{"formula": "Ge2ZrNbO6", "sg": "Pmm2", "xc": "LDA", "remark": "doubtful: it includes the strain energy of another functional's geometry", "formation energy per atom [eV per atom]": -2.41}
{"formula": "Ge2SSe", "sg": "Pmm2", "xc": "PET-OMAD-S (machine-learned potential)", "volume per atom [Å3/atom]": 20.8}
{"formula": "monoclinic Pb5Se3Te2", "sg": "No. 12", "case": "-0.8% equibiaxial strain in (0001)", "xc": "PBEsol", "remark": "doubtful: the gap is so narrow that the bands may be inverted", "CBM effective mass [m0]": 0.11}
{"formula": "AuCu3-type ScGa3", "xc": "PBE", "near-Fermi-level density of states (DOS, window half-width ≈ 0.2 eV) [states/eV per atom]": 0.437, "average Fermi velocity [10⁵ m/s]": 6.435, "direction-averaged Drude plasma frequency [eV]": 6.957, "orientation-averaged ρλ product [10⁻¹⁶ Ω m²]": 8.802}
{"formula": "tetragonal SnYSbS4", "sg": "No. 119", "xc": "PET-OMAD-S (machine-learned potential)", "formation energy per atom [eV per atom]": -0.92}
{"formula": "YGe2SbTe5", "sg": "P3m1", "case": "at 2 GPa", "xc": "GLLB-SC", "calculated E_g [eV]": 0.70}
{"formula": "tungsten(IV) sulfide", "case": "two-dimensional crystal", "xc": "PBEsol", "mean 2D Young's modulus [N/m]": 148.4}
{"formula": "hexagonal NiBN2", "sg": "No. 187", "xc": "LDA", "remark": "doubtful", "average Fermi velocity [10⁵ m/s]": 3.605}
{"formula": "rhombohedral InBN2", "sg": "No. 160", "xc": "PET-OMat-S (machine-learned potential)", "C11 [GPa]": -205.8, "C12 [GPa]": 526.5, "C13 [GPa]": 103.5, "C33 [GPa]": 490.1, "C44 [GPa]": 45.81}
{"formula": "monoclinic diarsenic tritelluride", "sg": "No. 12", "xc": "PBE+D3(BJ)", "B_0 [GPa]": 35, "lab value": "bulk modulus = 24 GPa (powder, high-pressure X-ray diffraction)"}
{"formula": "hexagonal Ta3AlC2 (tantalum aluminum carbide)", "sg": "No. 194", "case": "biaxially strained by +2% in the (0001) plane, cell otherwise fixed", "xc": "PBEsol", "near-Fermi-level density of states (DOS, window half-width ≈ 0.4 eV) [states/eV per atom]": 0.254, "total energy per atom referenced to zero strain [meV/atom]": 18.30, "mean in-plane normal stress in the tension-positive convention [GPa]": 10.53}
{"formula": "VS2", "case": "sheet", "xc": "r2SCAN", "valence band maximum below the vacuum level [eV]": 6.28}
{"formula": "Cd2SnGeS4", "case": "sheet", "xc": "LDA", "formation energy per atom [eV per atom]": -0.41}
{"formula": "WMoSe4 (tungsten molybdenum selenide)", "case": "two-dimensional crystal", "xc": "HSE03", "valence band maximum below the vacuum level [eV]": 5.50}
{"formula": "Mg2SnS4", "sg": "Pnma", "case": "-1.2% uniaxial strain along [010]", "xc": "PBE", "lattice constant a [angstrom]": 13.16, "b [angstrom]": 7.503, "unit-cell parameter c [angstrom]": 6.279, "density ρ [g/cm^3]": 3.167, "average nearest-neighbor distance [angstrom]": 2.455, "shortest Sn nearest-neighbour distance [angstrom]": 2.389, "lab value": "Mg2SnS4 (Pnma): a = 12.967, b = 7.511, c = 6.226 Å (single crystal, 296 K, single-crystal X-ray diffraction, on the paper's own axes); unstrained Mg2SnS4 (orthorhombic, Pnma): density = 3.237 g/cm³ (single crystal, calculated from X-ray cell)"}
{"formula": "indium mononitride", "case": "biaxially strained by +1.5% in the (0001) plane, cell otherwise fixed", "xc": "PBEsol", "total energy per atom referenced to zero strain [meV/atom]": 6.389, "mean in-plane normal stress in the tension-positive convention [GPa]": 4.487}